{"compound": "triclinic KPb12MoS14", "space_group": "P1", "method": "r2SCAN+rVV10", "remark": "the magnetic order is undecided", "magnetic moment per atom [Bohr magnetons per atom]": 0.11}
{"compound": "CO2", "space_group": "I-42d", "method": "r2SCAN+rVV10", "formation energy per atom [eV atom⁻¹]": -1.02}
{"compound": "hexagonal NaNd3SiS7", "space_group": "P63", "system": "(10-10) face", "method": "r2SCAN", "surface energy per unit area [J m-2]": 0.66}
{"compound": "Al2(CN2)3", "space_group": "C2/m", "method": "r2SCAN", "magnetic moment per atom [Bohr magnetons per atom]": 0.00}
{"compound": "cubic Zr4Cu4In3Ge", "space_group": "P-43m", "method": "r2SCAN", "formation energy per atom [eV atom⁻¹]": -0.35}
{"compound": "Cr6Sb8O25", "space_group": "P-1", "method": "r2SCAN+U", "magnetic moment per atom [Bohr magnetons per atom]": 0.00}
{"compound": "cubic AlSb", "space_group": "F-43m", "method": "r2SCAN+rVV10", "cell volume per atom [Å³/atom]": 29.2, "expt.": "volume = 28.86 Å³/atom (diffraction)"}
{"compound": "GdBi5MnGe5Te15", "space_group": "Cm", "system": "(13-3) surface", "method": "r2SCAN+rVV10", "surface energy per unit area [J m-2]": 0.42}
{"compound": "TiV2Tc2Co", "space_group": "Pmma", "method": "r2SCAN", "ρ [g/cm3]": 8.28, "energy above the convex hull of competing phases [meV atom⁻¹]": 24, "atomisation energy per atom [eV atom⁻¹]": 5.62, "density of states at the Fermi level [per eV per atom]": 0.40}
{"compound": "orthorhombic CsSrI3", "space_group": "Cmcm", "method": "r2SCAN", "ρ [g/cm3]": 4.11, "energy above the convex hull of competing phases [meV atom⁻¹]": -11, "atomisation energy per atom [eV atom⁻¹]": 3.16, "expt.": "CsSrI3 (Cmcm): density = 4.25 g/cm³ (single crystal, Eu-doped)"}
{"compound": "rhombohedral Rb31Ga(BF4)2Br24Cl6", "space_group": "R3m", "method": "HSE06", "calculated minimum direct band gap [eV]": 4.98}
{"compound": "Cr5Ge3", "space_group": "Cc", "system": "(001) surface", "method": "r2SCAN", "surface energy per unit area [J m-2]": 1.10}
{"compound": "monoclinic Hf3Sn2O8", "space_group": "Pc", "method": "r2SCAN", "incompressibility [GPa]": 55}
{"compound": "triclinic Hf9C2N8", "space_group": "P-1", "method": "r2SCAN", "ρ [g/cm3]": 12.39, "energy above the convex hull of competing phases [meV atom⁻¹]": 59, "atomisation energy per atom [eV atom⁻¹]": 7.53, "density of states at the Fermi level [per eV per atom]": 0.17}
{"compound": "Ta2Mo4C5", "space_group": "P2/m", "method": "r2SCAN", "formation energy per atom [eV atom⁻¹]": -0.25}
{"compound": "triclinic CdCON2H4Cl2", "space_group": "P-1", "method": "derived from HSE06, and from the study of self-trapping (r2SCAN+rVV10, with the carrier's self-interaction removed)", "calculated band gap E_g less the depth of the STH state [eV]": 3.14}
{"compound": "trigonal Ca5Ta4O15", "space_group": "P321", "method": "HSE06", "calculated bandgap [eV]": 5.21}
{"compound": "Pd4Al3Ge", "space_group": "R3", "method": "r2SCAN", "shear modulus G [GPa]": 69, "E [GPa]": 182}
{"compound": "trigonal Ta5Au4C3", "space_group": "P-3m1", "method": "r2SCAN", "incompressibility [GPa]": 211}
{"compound": "orthorhombic Sn3Nb4O16", "space_group": "Immm", "method": "HSE06", "calculated bandgap [eV]": 4.17}
{"compound": "triclinic Mo4Cr4Tc4Si23", "space_group": "P1", "method": "r2SCAN", "cell volume per atom [Å³/atom]": 12.8}
{"compound": "orthorhombic PtGe3O8", "space_group": "Pnn2", "method": "r2SCAN", "formation energy per atom [eV atom⁻¹]": -1.47}
{"compound": "monoclinic La6RhIr2", "space_group": "C2/c", "method": "r2SCAN", "ρ [g/cm3]": 7.34, "energy above the convex hull of competing phases [meV atom⁻¹]": 29, "atomisation energy per atom [eV atom⁻¹]": 5.44, "density of states at the Fermi level [per eV per atom]": 0.75}
{"compound": "LiWSbO6", "space_group": "P-421m", "method": "r2SCAN", "energy gain upon hole self-trapping [eV]": 0.37, "hole polaron level above the VBM [eV]": 1.47}